## orthorhombic tridymite (SiO2) in C2221
GGA-PBE results
volume: 15.5 Å³ per atom
experiment: volume 15.08 Å³/atom (diffraction)

## CoRu₅NbTa in Pmm2, #25
AM05 results
density of states within about 0.2 eV of the Fermi level: 1.100 states/eV per atom
largest spin moment on one atom: 0.000 μB

## Al₂Zr₄CN in P3̄m1, #164, +2.4% biaxial strain in the (0001) plane
GGA-PBEsol results
density of states within about 0.2 eV of the Fermi level: 0.318 states/eV per atom
energy relative to the unstrained cell: 15.06 meV/atom
mean in-plane stress, positive in tension: 6.222 GPa

## IrGa₂ in P4/mmm, #123
SevenNet-l3i5 (machine-learned potential) results
formation energy: -0.38 eV per atom

## YTaO₄ (yttrium orthotantalate) in P4̄m2, #115
PW91 results
volume: 11.6 Å³ per atom
experiment: YTaO4 (P2/c): volume 12.21 Å³/atom (diffraction)

## AlGaO₃ in R3m, #160, +0.8% biaxial strain in the (11-20) plane
HSE06@PBE results
calculated smallest direct gap: 4.628 eV
experiment: AlGaO3 (alloy, R-3c): band gap 6.45 eV (film, XPS energy-loss onset)

## ordered InP₀.₅As₀.₅ in P4̄m2, #115, +1% uniaxial strain along [001]
SevenNet-l3i5+D3(BJ) (machine-learned potential) results
volume: 27.1 Å³ per atom

## InCe₃ in Pm3̄m, #221
GGA-PBEsol results
formation energy: -0.15 eV per atom

## ordered Ge₀.₅Sn₀.₂₅Si₀.₂₅O₂ in Pm, #6
rigid-ion Morse (force field) results
volume: 9.7 Å³ per atom

## ZnLiF₃ in Pnma, #62
GGA-PBE results
mean electron effective mass: 0.54 electron masses

## Ge₃N₄ (trigermanium tetranitride) in P31c, #159
HSE06@PBE results
calculated band gap: 3.68 eV

## PbSiGe₂ in P4̄m2, #115
r²SCAN results
density of states within about 0.4 eV of the Fermi level: 0.096 states/eV per atom

## InAlGa2As4 in Cm
r²SCAN results
calculated band gap: 0.63 eV

## BeLa2Sb2S in P-6m2
r2SCAN+rVV10 results
volume: 34.3 Å³ per atom

## Nb2PtPdSi2 in Pmn21, +1% biaxial strain in the (001) plane
PET-OMat-S (machine-learned potential) results
volume: 15.5 Å³ per atom

## sudburyite (palladium monoantimonide) in P6₃/mmc, #194
GGA-PBEsol results
density of states within about 0.2 eV of the Fermi level: 0.461 states/eV per atom
mean Fermi velocity: 7.578 10⁵ m/s
melting point: 1018 K
experiment: melting point 800 °C (thermal analysis)

## Ge2ZrTiO6 in Pmm2
PBE0 results
calculated band gap: 3.31 eV

## Sn₃CuHf₅ in P6₃/mcm, #193, +1% biaxial strain in the (0001) plane
GGA-PBE results
remark: doubtful: it includes the strain energy of another functional's geometry
energy relative to the unstrained cell: -7.356 meV/atom

## VCuRbN₂ in P4̄m2, #115
GGA-PBEsol results
lattice constant a: 3.515 Å
lattice constant c: 6.405 Å
density: 4.785 g/cm³
mean distance to the nearest neighbour: 2.163 Å

## TiHf₂C₃ in P3̄m1, #164
GGA-PBEsol results
volume: 11.5 Å³ per atom

## GaCsF₄ in I4̄m2, #119
GGA-PBE results
mean electron effective mass: 0.62 electron masses

## GeZr₂O₆ in Immm, #71
SevenNet-0 (machine-learned potential) results
volume: 10.8 Å³ per atom

## Ni₃MnFe₂B₆ in Amm2, #38
SevenNet-0 (machine-learned potential) results
shear modulus (Hill average): 61.14 GPa
Young's modulus (Hill average): 167.8 GPa
Poisson's ratio (Hill average): 0.372
longitudinal speed of sound in a polycrystal: 6.566 km/s
transverse speed of sound in a polycrystal: 2.964 km/s
elastic Debye temperature: 495.4 K

## InGa7Se7S in P3m1
r2SCAN+D3(BJ) results
volume: 24.7 Å³ per atom

## Sn₂NbMn in P2₁, #4
PET-OMat-S (machine-learned potential) results
remark: without LO-TO splitting
highest zone-center phonon frequency: 219 cm⁻¹

## CoCdCaAs₂ in I4̄m2, #119
GGA-PBE results
volume: 20.4 Å³ per atom

## GePb₃C₃Sn in Pm, #6
PET-MAD-S 1.6 (machine-learned potential) results
bulk modulus: 69 GPa

## MnP-type nickel monosilicide, +0.5% uniaxial strain along [010]
PET-MAD-S 1.6 (machine-learned potential) results
volume: 11.9 Å³ per atom
experiment: unstrained NiSi (Pnma): volume 12.09 Å³/atom (diffraction)

## NaLi3H4 in Pmmm, -1.5% biaxial strain in the (100) plane
GGA-PBE results
longest distance from Li to its first shell of neighbours: 2.180 Å
strain normal to the (100) plane: 0.325 %

## ordered GeS₀.₂₅Se₀.₅Te₀.₂₅ in Pm, #6, +2% biaxial strain in the (001) plane
HSE06@PBE results
calculated band gap: 1.27 eV

## GaAl₂BAs₄ in P4̄2m, #111, -1.2% biaxial strain in the (001) plane
GFN1-xTB (tight binding) results
energy relative to the unstrained cell: 2.037 meV/atom
mean in-plane stress, positive in tension: -1.397 GPa

## ZrSiC2 in R3m, +0.8% uniaxial strain along [0001]
GGA-PBE results
mean electron effective mass: 0.49 electron masses